Crystal, Symmetry, System, Functional, Remark, Result, measured
Bi3SbSTe5, P1, -, PBEsol+D3(BJ), -, calculated minimum vertical band gap 0.230 eV, -
Al5B2As7, R3m, -, HSE06 hybrid DFT, -, calculated minimum vertical band gap 1.167 eV, -
AlN (aluminium nitride), P63/mmc, -, WC, -, average electron effective mass 0.29 mₑ, -
C5SiN8, I-4, -, DFT (PBEsol), doubtful: it includes the strain energy of another functional's geometry, ΔE_f 0.30 eV/atom, -
ScPb2NbO6, P4/mmm, -, HSE06 hybrid DFT, -, calculated minimum vertical band gap 2.424 eV, "ScPb2NbO6 (alloy, Pm-3m): band gap = 3.2 eV (optical absorption edge)"
trigonal tellurium, -, -1.5% uniaxial strain along [1-100], PET-OMat-S+D3(BJ) (machine-learned potential), -, volume 32.6 Å^3/atom, unstrained Te (P3121): volume = 33.99 Å³/atom (diffraction)
TiCrCN, Cm, +3.6% shear strain between [001] and [010], DFT (PBE), -, total magnetic moment per atom 0.00 μB per atom, -
rocksalt lithium chloride, Fm-3m, -, DFT (PBE), -, static dielectric constant 15.4, static permittivity = 11.05 (NaCl type)
Zn3Cd2SeTe4, R3m, -0.8% uniaxial strain along [1-100], DFT (PBEsol), -, lattice constant a 4.327 Å; c 53.58 Å; mass density 5.761 g/cm^3; ⟨d_NN⟩ 2.629 Å; minimum first-shell distance around Zn 2.621 Å; maximum first-shell Zn–neighbour separation r_max 2.647 Å, -
IrLaSi3, I4mm, -, DFT (PBEsol), -, ΔE_f -0.92 eV/atom, -
ZrHfSe2Te2, Pm, -1.6% uniaxial strain along [001], PBE+D3(BJ), -, maximum first-shell Hf–neighbour separation r_max 2.886 Å; mean lateral strain ε_lat 0.286 %, -
Sn3Hf3N8, P-6, -, PET-OMAD-S (machine-learned potential), -, volume 16.6 Å^3/atom, -